Calculated properties

compound; symmetry; system; theory; result; observed
Ag3 K2 Li1 O8 V2; P-4; under biaxial strain of -1% in the (001) plane; r2SCAN; "unit-cell parameter a 5.585 Å; c 7.514 Å; theoretical density 4.524 g/cm³; average nearest-neighbour interatomic distance 1.978 Å; shortest Ag–neighbor distance in the first coordination shell 2.261 Å; distance from Ag to its farthest first-shell neighbor 2.326 Å"; -
Al4 B3 P7; Imm2; -; r2SCAN; "unit-cell parameter a 3.537 Å; unit-cell edge length b 24.84 Å; c 5.219 Å; theoretical density 2.587 g/cm³; average nearest-neighbour interatomic distance 2.112 Å"; -
O2 Si1; P2_12_12_1; -; PBEsol; "unit-cell parameter a 7.036 Å; unit-cell edge length b 7.134 Å; c 7.135 Å; theoretical density 2.229 g/cm³; average nearest-neighbour interatomic distance 1.620 Å; shortest O–neighbor distance in the first coordination shell 1.620 Å"; a = 7.09, b = 7.22, c = 7.3 Å (diffraction, on the paper's own axes), density 2.239 g/cm³ (β-tridymite, 428 K)
CsCl-type PdAl; -; -1% axial strain in the [111] direction; r2SCAN; "unit-cell parameter a 3.047 Å; theoretical density 7.833 g/cm³; average nearest-neighbour interatomic distance 2.616 Å; shortest Al–neighbor distance in the first coordination shell 2.616 Å; distance from Al to its farthest first-shell neighbor 2.646 Å; mean strain normal to the load axis 0.260 %"; "unstrained PdAl (CsCl type, Pm-3m): a = 3.049 Å (phase stable above 1128 K); unstrained PdAl (cubic, Pm-3m): density 7.812 g/cm³ (phase stable above 1128 K, X-ray)"
Te1 Zr1; P-6m2; +3% axial strain in the [1-100] direction; r2SCAN; "unit-cell parameter a 3.887 Å; c 3.832 Å; theoretical density 7.387 g/cm³; average nearest-neighbour interatomic distance 2.929 Å; shortest Te–neighbor distance in the first coordination shell 2.929 Å; distance from Te to its farthest first-shell neighbor 2.947 Å"; unstrained Te1 Zr1 (P-6m2): a = 3.76, c = 3.86 Å (powder)
As2 Au1 K5; R-3m; -; PBEsol; "unit-cell parameter a 5.666 Å; c 27.01 Å; theoretical density 3.597 g/cm³; average nearest-neighbour interatomic distance 3.060 Å"; -
P4 Pb2 Si1 Sn1; I-4; -; r2SCAN; "unit-cell parameter a 6.820 Å; c 8.610 Å; theoretical density 5.683 g/cm³; average nearest-neighbour interatomic distance 2.453 Å"; -
Al3 As3 In2 Sb2; Imm2; under biaxial strain of +1% in the (001) plane; HSE06; "unit-cell parameter a 4.303 Å; unit-cell edge length b 4.305 Å; c 29.90 Å; theoretical density 4.670 g/cm³; average nearest-neighbour interatomic distance 2.584 Å; shortest In–neighbor distance in the first coordination shell 2.650 Å"; -
Mg2 Se5 Te1 Zn4; Cm; -; HSE06; "unit-cell parameter a 21.52 Å; unit-cell edge length b 4.145 Å; c 7.167 Å; theoretical density 4.584 g/cm³; average nearest-neighbour interatomic distance 2.506 Å; lattice parameter β (conventional cell) 109.3 °"; -
C10 Hg1 Mn2 O10; P-1; at p = 4.5 GPa; r2SCAN+rVV10; "unit-cell parameter a 5.723 Å; unit-cell edge length b 5.782 Å; c 8.775 Å; theoretical density 3.425 g/cm³; average nearest-neighbour interatomic distance 1.262 Å; shortest O–neighbor distance in the first coordination shell 1.143 Å"; C10 Hg1 Mn2 O10 (P-1): a = 6.325 Å (single crystal, single-crystal X-ray diffraction, on the paper's own axes)
Ru5Co2; C2/m; spins parallel; PBEsol; "unit-cell parameter a 4.563 Å; unit-cell edge length b 2.634 Å; c 14.83 Å; theoretical density 11.67 g/cm³; average nearest-neighbour interatomic distance 2.558 Å"; -
Cd4 Mg1 S3 Te2; R3m; +3% axial strain in the [0001] direction; HSE06; "unit-cell parameter a 4.292 Å; c 54.92 Å; theoretical density 4.693 g/cm³; average nearest-neighbour interatomic distance 2.631 Å; shortest S–neighbor distance in the first coordination shell 2.563 Å; distance from S to its farthest first-shell neighbor 2.613 Å"; -